DFT results

formula	symmetry	system	measured	theory	remark	result
Nb$_{2}$MoO$_{6}$	P$\bar{3}$1m, no. 162	P$\bar{3}$1m configuration, 33% heteroatomic pairs	-	PET-OMAD-S (machine-learned potential)	-	volume 11.2 Å³/atom
FeB-type MnB	Pnma	spins up-up-down-down	MnB (Pnma): saturation moment per atom = 0.92 μB (10 K, vibrating sample magnetometry)	DFT (r2SCAN)	-	magnetic moment 0.00 μB/atom
LaRuIrAsP	C222$_{1}$, no. 20	-	-	PET-MAD-S 1.6 (machine-learned potential)	-	volume 18.8 Å³/atom
Ca4Sn2S3O5	Pm	-0.5% biaxial strain in the (001) plane	-	DFT-PBEsol	doubtful	hole mass (harmonic mean over directions) 0.777 m_e
Mn$_{2}$Mo$_{2}$Cr$_{3}$Ru	Pmmm, no. 47	under 6 GPa	-	BEEF-vdW	doubtful	density of states within about 0.2 eV of the Fermi level 1.028 states/eV per atom; spin polarisation near the Fermi level 47.03 %; largest spin moment on one atom 2.815 μB
GeSn3S5Te3	P3m1	on the lattice of ZrSn3S5Te3	-	r2SCAN+D3(BJ)	-	mean distance to the nearest neighbour 2.668 Å; mean distance from the Ge site to its 3 nearest neighbours 2.560 Å
Ti$_{2}$NbAl$_{5}$	I4/mmm, no. 139	-	-	PET-OMAD-S (machine-learned potential)	-	volume 15.6 Å³/atom
Ag$_{4}$AlGaB$_{2}$S$_{8}$	C2, no. 5	-	-	DFT (LDA)	doubtful: it includes the strain energy of another functional's geometry	formation energy -0.51 eV/atom
AgInSe2	Fdd2	-	AgInSe2 (I-42d): volume = 27.00 Å³/atom (diffraction)	PET-OMat-S (machine-learned potential)	-	volume 29.0 Å³/atom
UPdSb$_{2}$	P4/nmm, no. 129	-	-	MS0	not the ground state	volume 22.2 Å³/atom
rutile tantalum(IV) oxide	-	-	TaO2 (P42/mnm): band gap = 0.3 eV (film, spectroscopic ellipsometry)	optB86b-vdW	-	computed band gap 0.00 eV
ReMo3S6Te2	Cm	-	-	r2SCAN+D3(BJ)	-	shortest distance from Re to its first shell of neighbours 2.359 Å; longest distance from Re to its first shell of neighbours 2.394 Å
BaCdSn$_{2}$O$_{6}$	R32, no. 155	-	-	SevenNet-l3i5 (machine-learned potential)	-	volume 13.8 Å³/atom
VZr$_{2}$SSe$_{5}$	Cm, no. 8	-	-	HSE06+D3(BJ)	-	computed band gap 0.00 eV
ZnN$_{6}$	C2, no. 5	-3% biaxial strain in (001), no Poisson relaxation	-	DD-r2SCANH	-	computed band gap 6.55 eV
trigonal Ge3TeSSe4	No. 156	fixed Pt3TeSSe4 cell	-	rev-vdW-DF2	-	density of states within about 0.2 eV of the Fermi level 0.501 states/eV per atom
Sr$_{2}$ZrNi$_{3}$Sb$_{4}$	P$\bar{4}$m2, no. 115	-	-	DFT (r2SCAN)	-	formation energy -0.62 eV/atom
Cd$_{4}$N$_{2}$Se	Cmcm, no. 63	-	-	DFT (LDA)	-	density of states within about 0.4 eV of the Fermi level 0.111 states/eV per atom
Ag$_{2}$ZnSiS$_{2}$Te$_{2}$	Pm, no. 6	-	-	DFT-PBEsol	-	energy relative to the Fmm2 order 1.465 meV/atom
AgAlGeS$_{4}$	I$\bar{4}$, no. 82	uniaxial strain ε = +2% along [001]	-	hybrid DFT (HSE06)	-	onset of strong absorption (10 per μm) 3.570 eV; reflectance at 589 nm 19.08 %; refractive index at 589 nm 2.551; extinction coefficient at 589 nm 0.000; refractive index at 193 nm 2.845; extinction coefficient at 193 nm 1.869
GeW$_{4}$Se$_{10}$	P$\bar{3}$m1, no. 164	-	-	r2SCAN+rVV10	-	density 8.335 g/cm³; mean distance to the nearest neighbour 2.544 Å; lattice constant a 3.410 Å; lattice constant c 31.61 Å; mean distance from the Ge site to its 6 nearest neighbours 2.496 Å
Ru$_{2}$As$_{2}$TeSe	P$\bar{1}$, no. 2	under 2 GPa	-	DFT-PBEsol	-	volume 18.3 Å³/atom
NiCo6Al	P4/mmm	-	-	DFT (r2SCAN)	-	formation energy -0.10 eV/atom
V$_{4}$Pd$_{3}$Pt	Fmm2, no. 42	-	-	AM05	-	density of states within about 0.2 eV of the Fermi level 1.221 states/eV per atom
Zr$_{2}$NiSi$_{3}$	P6$_{3}$/mmc, no. 194	-	-	hybrid DFT (HSE06)	-	density of states within about 0.4 eV of the Fermi level 0.278 states/eV per atom; shear modulus (Hill average) 107.1 GPa; Young's modulus (Hill average) 265.7 GPa; elastic constant C11 313.4 GPa; elastic constant C12 97.38 GPa; elastic constant C13 85.65 GPa
ScCuAl$_{4}$Ge$_{2}$	R$\bar{3}$m, no. 166	-	-	HISS	-	computed band gap 0.00 eV
MnFe$_{4}$Co$_{4}$Ni	P4mm, no. 99	-	-	OFR2	-	magnetic moment 1.61 μB/atom
BiTlF$_{6}$	Fm$\bar{3}$m, no. 225	-	-	DFT-PBEsol	-	volume 21.4 Å³/atom
PbAs$_{2}$S$_{4}$	R$\bar{3}$m, no. 166	-	-	hybrid DFT (HSE06)	-	computed smallest direct gap 1.397 eV; hole mass (harmonic mean over directions) 0.819 m_e
Ga$_{2}$Mg$_{5}$Bi	I4/mmm, no. 139	(001) plane strained biaxially by +0.8%	-	DFT (r2SCAN)	-	lattice constant a 6.353 Å; lattice constant c 8.591 Å; density 4.501 g/cm³; mean distance to the nearest neighbour 3.108 Å; shortest distance from Mg to its first shell of neighbours 3.108 Å; longest distance from Mg to its first shell of neighbours 3.177 Å
Ba$_{3}$SrNb$_{2}$O$_{9}$	P$\bar{3}$m1, no. 164	-	-	hybrid DFT (HSE06)	-	computed band gap 4.45 eV
HfIrAg	Cmcm, no. 63	constrained to the HfIrCu lattice	-	OFR2	-	density of states within about 0.2 eV of the Fermi level 0.387 states/eV per atom